DFT results

crystal; space group; expt.; method; remark; result
Pb2ZrTiO6; Pmm2, No. 25; PbZr0.5Ti0.5O3 (alloy): shear modulus 30 GPa (ceramic, sample possibly porous); MACE-MPA-0 (machine-learned potential); doubtful: it relaxed to a cell whose proportions differ from the given one's by over 8%; "polycrystalline shear modulus in the Voigt-Reuss-Hill approximation 24.08 GPa; modulus of elasticity (Hill average) 64.12 GPa; Voigt-Reuss-Hill Poisson ratio ν_VRH 0.332; polycrystalline longitudinal sound velocity 3.612 km s⁻¹; transverse elastic wave velocity in the polycrystal 1.813 km s⁻¹; θD^el 247.0 K"
Hf3Ti2NbN6; Amm2; -; PET-OMat-S (machine-learned potential); -; "polycrystalline shear modulus in the Voigt-Reuss-Hill approximation 131.2 GPa; modulus of elasticity (Hill average) 336.4 GPa; Voigt-Reuss-Hill Poisson ratio ν_VRH 0.282; polycrystalline longitudinal sound velocity 6.504 km s⁻¹; transverse elastic wave velocity in the polycrystal 3.581 km s⁻¹; θD^el 535.4 K"
cubic SrHfO3; Pm-3m, No. 221; "SrHfO3 (orthorhombic perovskite, Pnma): shear modulus 87.9 GPa (ceramic, 298 K, 91% dense, ultrasonic pulse-echo); SrHfO3 (perovskite, Pnma): Young's modulus 220 GPa (polycrystal, 91% dense)"; r²SCAN; -; "polycrystalline shear modulus in the Voigt-Reuss-Hill approximation 109.8 GPa; modulus of elasticity (Hill average) 273.8 GPa; elastic stiffness c11 376.5 GPa; elastic stiffness c12 81.84 GPa; elastic stiffness c44 90.07 GPa"
K2TaBiO6; P4/mmm, No. 123; -; MACE-MPA-0 (machine-learned potential); -; "polycrystalline shear modulus in the Voigt-Reuss-Hill approximation 80.12 GPa; modulus of elasticity (Hill average) 193.7 GPa; Voigt-Reuss-Hill Poisson ratio ν_VRH 0.209; polycrystalline longitudinal sound velocity 5.761 km s⁻¹; transverse elastic wave velocity in the polycrystal 3.495 km s⁻¹; θD^el 473.9 K"
Pt2NiCu; P-6m2, No. 187; -; EAM (force field); -; "polycrystalline shear modulus in the Voigt-Reuss-Hill approximation 43.90 GPa; modulus of elasticity (Hill average) 122.3 GPa; elastic stiffness c11 281.2 GPa; elastic stiffness c12 192.8 GPa; elastic stiffness c13 137.6 GPa; elastic stiffness c33 242.6 GPa"
ScBiFe2O6; R3, No. 146; -; SevenNet-l3i5 (machine-learned potential); -; "polycrystalline shear modulus in the Voigt-Reuss-Hill approximation 58.13 GPa; modulus of elasticity (Hill average) 152.8 GPa; elastic stiffness c11 248.3 GPa; elastic stiffness c12 129.1 GPa; elastic stiffness c13 85.87 GPa; elastic stiffness c33 172.5 GPa"
MoSTe; R3m, No. 160; -; PBE+D3(BJ); -; "polycrystalline shear modulus in the Voigt-Reuss-Hill approximation 40.47 GPa; modulus of elasticity (Hill average) 99.02 GPa; elastic stiffness c11 180.3 GPa; elastic stiffness c12 42.21 GPa; elastic stiffness c13 21.81 GPa"
Ta2NbC3; P-3m1, No. 164; -; PET-OMat-S (machine-learned potential); -; "polycrystalline shear modulus in the Voigt-Reuss-Hill approximation 174.1 GPa; modulus of elasticity (Hill average) 438.5 GPa; elastic stiffness c11 523.8 GPa; elastic stiffness c12 176.1 GPa; elastic stiffness c13 212.8 GPa; elastic stiffness c33 487.4 GPa"
In2AlP3; P3m1, No. 156; -; PET-OMat-S (machine-learned potential); -; "polycrystalline shear modulus in the Voigt-Reuss-Hill approximation 35.29 GPa; modulus of elasticity (Hill average) 89.75 GPa; elastic stiffness c11 118.0 GPa; elastic stiffness c12 42.12 GPa; elastic stiffness c13 34.61 GPa; elastic stiffness c33 130.9 GPa"
CaGa2Se4; I-4, No. 82; -; PET-OMAD-S (machine-learned potential); -; "polycrystalline shear modulus in the Voigt-Reuss-Hill approximation 13.73 GPa; modulus of elasticity (Hill average) 35.19 GPa; elastic stiffness c11 66.87 GPa; elastic stiffness c12 18.79 GPa; elastic stiffness c13 20.05 GPa; elastic stiffness c33 23.55 GPa"
TaNbSi2; R-3m; -; PET-OMAD-S (machine-learned potential); -; "polycrystalline shear modulus in the Voigt-Reuss-Hill approximation 51.83 GPa; modulus of elasticity (Hill average) 140.4 GPa; elastic stiffness c11 230.9 GPa; elastic stiffness c12 105.3 GPa; elastic stiffness c13 145.8 GPa; elastic stiffness c33 186.9 GPa"
CaNb2O6; Fm-3m, No. 225; -; SevenNet-0 (machine-learned potential); -; "polycrystalline shear modulus in the Voigt-Reuss-Hill approximation 91.56 GPa; modulus of elasticity (Hill average) 236.2 GPa; elastic stiffness c11 413.2 GPa; elastic stiffness c12 74.46 GPa; elastic stiffness c44 59.10 GPa; Voigt-Reuss-Hill Poisson ratio ν_VRH 0.290"
β-Zr; Im-3m, No. 229; "Debye temperature 212 K (bcc, approximate value); Zr (P63/mmc): shear modulus 34 GPa (polycrystal), Young's modulus 96.5 GPa (298 K), Poisson's ratio 0.332 (single crystal, Hill average of measured single-crystal constants); Zr (hexagonal, P63/mmc): longitudinal speed of sound 4650 m/s (298 K), transverse speed of sound 2250 m/s (298 K)"; MEAM (force field); doubtful: the cell is unstable against strain in DFT; "polycrystalline shear modulus in the Voigt-Reuss-Hill approximation 35.83 GPa; modulus of elasticity (Hill average) 96.16 GPa; Voigt-Reuss-Hill Poisson ratio ν_VRH 0.342; polycrystalline longitudinal sound velocity 4.752 km s⁻¹; transverse elastic wave velocity in the polycrystal 2.330 km s⁻¹; θD^el 274.1 K"
SnGe3S4; Cmmm, No. 65; -; PET-OMAD-S (machine-learned potential); -; "polycrystalline shear modulus in the Voigt-Reuss-Hill approximation 32.19 GPa; modulus of elasticity (Hill average) 83.10 GPa"
Mo2Nb3C2N3; Amm2, No. 38; -; SevenNet-0 (machine-learned potential); -; "polycrystalline shear modulus in the Voigt-Reuss-Hill approximation 128.3 GPa; modulus of elasticity (Hill average) 334.2 GPa; Voigt-Reuss-Hill Poisson ratio ν_VRH 0.302; polycrystalline longitudinal sound velocity 7.459 km s⁻¹; transverse elastic wave velocity in the polycrystal 3.973 km s⁻¹; θD^el 595.0 K"
GaAlBi2; Cm; -; MACE-MPA-0 (machine-learned potential); -; "polycrystalline shear modulus in the Voigt-Reuss-Hill approximation 17.30 GPa; modulus of elasticity (Hill average) 45.93 GPa; Voigt-Reuss-Hill Poisson ratio ν_VRH 0.327; polycrystalline longitudinal sound velocity 3.225 km s⁻¹; transverse elastic wave velocity in the polycrystal 1.634 km s⁻¹; θD^el 170.1 K"
IrRuNi2Si4; Pm, No. 6; -; PET-OMat-S (machine-learned potential); -; "polycrystalline shear modulus in the Voigt-Reuss-Hill approximation 75.75 GPa; modulus of elasticity (Hill average) 198.4 GPa"
Ir4GeSi; R-3m, No. 166; -; PET-OMat-S (machine-learned potential); -; "polycrystalline shear modulus in the Voigt-Reuss-Hill approximation 34.70 GPa; modulus of elasticity (Hill average) 99.15 GPa; Voigt-Reuss-Hill Poisson ratio ν_VRH 0.429; polycrystalline longitudinal sound velocity 4.256 km s⁻¹; transverse elastic wave velocity in the polycrystal 1.502 km s⁻¹; θD^el 203.2 K"
TaW2Mo; P2/m, No. 10; -; MACE-MPA-0 (machine-learned potential); -; "polycrystalline shear modulus in the Voigt-Reuss-Hill approximation 121.3 GPa; modulus of elasticity (Hill average) 323.3 GPa; Voigt-Reuss-Hill Poisson ratio ν_VRH 0.333; polycrystalline longitudinal sound velocity 5.461 km s⁻¹; transverse elastic wave velocity in the polycrystal 2.734 km s⁻¹; θD^el 358.7 K"
V2TaCrC4; C2/m; -; PET-OMat-S (machine-learned potential); -; "polycrystalline shear modulus in the Voigt-Reuss-Hill approximation 163.9 GPa; modulus of elasticity (Hill average) 403.9 GPa; Voigt-Reuss-Hill Poisson ratio ν_VRH 0.232; polycrystalline longitudinal sound velocity 7.519 km s⁻¹; transverse elastic wave velocity in the polycrystal 4.443 km s⁻¹; θD^el 690.3 K"
Li2Ca2Mg2O5; P-3m1, No. 164; -; MACE-MPA-0 (machine-learned potential); -; "polycrystalline shear modulus in the Voigt-Reuss-Hill approximation 75.81 GPa; modulus of elasticity (Hill average) 187.2 GPa; elastic stiffness c11 212.1 GPa; elastic stiffness c12 78.95 GPa; elastic stiffness c13 60.88 GPa; elastic stiffness c33 232.4 GPa"
Co3Fe; Pm-3m, No. 221; -; MACE-MPA-0 (machine-learned potential); -; "polycrystalline shear modulus in the Voigt-Reuss-Hill approximation 47.12 GPa; modulus of elasticity (Hill average) 127.7 GPa; elastic stiffness c11 164.2 GPa; elastic stiffness c12 137.6 GPa; elastic stiffness c44 101.8 GPa; Voigt-Reuss-Hill Poisson ratio ν_VRH 0.355"
Cd2STe; R3m, No. 160; -; PET-OMAD-S (machine-learned potential); -; "polycrystalline shear modulus in the Voigt-Reuss-Hill approximation 13.58 GPa; modulus of elasticity (Hill average) 37.18 GPa; elastic stiffness c11 70.93 GPa; elastic stiffness c12 36.09 GPa; elastic stiffness c13 32.52 GPa; elastic stiffness c33 80.66 GPa"
Zr6C5N; C2/m, No. 12; -; PET-OMat-S (machine-learned potential); -; "polycrystalline shear modulus in the Voigt-Reuss-Hill approximation 159.7 GPa; modulus of elasticity (Hill average) 385.0 GPa"